Simulation summary

* In4Se3 (Pnnm): PBE0 cell volume per atom 29 Å³/atom
* Pb3BiV3O12 (Cc): DFT-PBE cell volume per atom 17 Å³/atom
* spinel FeCr2S4 (Fd-3m): DFT-HSE06 cell volume per atom 18 Å³/atom [experiment: volume 17.83 Å³/atom (diffraction)]
* TiS3 (P2_1/m): vdW-DF3-opt2 cell volume per atom 18 Å³/atom [experiment: volume 18.12 Å³/atom (293 K, diffraction)]
* beta-Ti3Au (Pm-3n): DFT-r2SCAN cell volume per atom 17 Å³/atom [experiment: volume 16.54 Å³/atom (diffraction)]
* 3R-ZrCl2: revPBE (remark: it relaxed far from the starting structure) cell volume per atom 30 Å³/atom [experiment: volume 21.33 Å³/atom (diffraction)]
* CdI2-type GeI2: PBE+D3 cell volume per atom 35 Å³/atom [experiment: GeI2 (P-6m2): volume 32.94 Å³/atom (diffraction)]
* M'-YTaO4 (P2/c): vdW-DF-cx cell volume per atom 12 Å³/atom [experiment: volume 12.22 Å³/atom (diffraction)]